At the DFT (PBEsol) level, shandite Ni3Sn2S2 (biaxially strained by +0.75% in the (0001) plane) shows a ρ_ph(300 K) in the ab plane of 36.83 uOhm cm, a phonon-limited electrical resistivity ρ_c at 300 K of 83.27 uOhm cm, an electron-phonon coupling constant λ of 0.402 and an electronic mean free path at T = 300 K of 5.872 nm. Experiment gives unstrained Ni3Sn2S2 (R-3m) a resistivity of 40 μΩ cm (polycrystal, 98% dense, 300 K, Linseis LSR3-800).